Calculated properties

According to LDA (VWN), RuRe4 [#139] (pressurized to 3 GPa) has a calculated bandgap of 0.0 eV. At the WC level, Ta3C2 [#194] shows a calculated bandgap of 0.0 eV. At the WC level, FeBr2 [#136] (remark: not the ground state) shows a calculated bandgap of 0.0 eV. At the PBEsol level, Sb2RuAlO6 [#12] (pressurized to 12 GPa) shows a calculated bandgap of 0.0 eV. According to PBE+D3(BJ), Si2CGe [Pmn21] (+2.4% shear strain between [001] and [010]) has a calculated bandgap of 0.0 eV. At the PBE level, PbMgI4 [#166] shows a calculated bandgap of 1.5 eV. At the optB86b-vdW level, Na2MoO3 [C2/m] shows a calculated bandgap of 0.0 eV. At the optB88-vdW level, MgGeNP [#156] (+2% uniaxial deformation along [11-20], cell otherwise fixed) shows a calculated bandgap of 1.2 eV. According to rSCAN, CaV2As2 [P-3m1] (+1.5% biaxial strain in the (0001) plane) has a calculated bandgap of 0.0 eV. At the GW (G₀W₀@LDA) level, rocksalt AgBr [#225] ((111) plane strained biaxially by -0.5%) shows a calculated bandgap of 1.9 eV. When unstrained AgBr (rock-salt, Fm-3m) is measured, the band gap is 2.7 eV. According to PBE0@PBE, BaSrZr2O6 [#123] has a calculated bandgap of 5.8 eV. According to PBE, ZrHfCN [#8] (cell parameters taken from TiHfCN) has a calculated bandgap of 0.0 eV. At the PBEsol level, In2GaAlO6 [R3] shows a calculated bandgap of 2.1 eV. According to HSE06@PBE, HfZrGe2O8 [#82] ((001) plane strained biaxially by -1%) has a calculated bandgap of 6.0 eV. At the r²SCAN level, ordered W0.75Mo0.25O3 [#123] shows a calculated bandgap of 0.5 eV. At the PBE level, ordered Si0.5Sn0.5 [#194] shows a calculated bandgap of 0.0 eV. According to GW (G₀W₀@PBE), antifluorite Na2S [#225] ((001) plane strained biaxially by +0.5%) has a calculated bandgap of 4.1 eV. According to PBEsol, In2GeSiO7 [#8] (uniaxially strained by +1% along [010]) has a calculated bandgap of 2.4 eV. At the HSE06@PBE level, wurtzite GaP [P63mc] (+2.4% shear strain between [11-20] and [0001]) shows a calculated bandgap of 2.0 eV. When GaP (P63mc) is measured, the band gap is 2.19 eV (nanostructure, film, 10 K, photoluminescence excitation). According to HSE06@PBE, In2SeS [R3m] (at 2 GPa) has a calculated bandgap of 1.0 eV. According to GW (G₀W₀@PBE), MgCdHgS3 [#156] has a calculated bandgap of 1.3 eV. At the r²SCAN level, a sheet of C shows a calculated bandgap of 0.0 eV. At the PBE level, CaZrPd6Si4 [#191] shows a calculated bandgap of 0.0 eV. According to LDA, HgMnTe2 [#164] (cell parameters taken from CdMnTe2) has a calculated bandgap of 0.0 eV.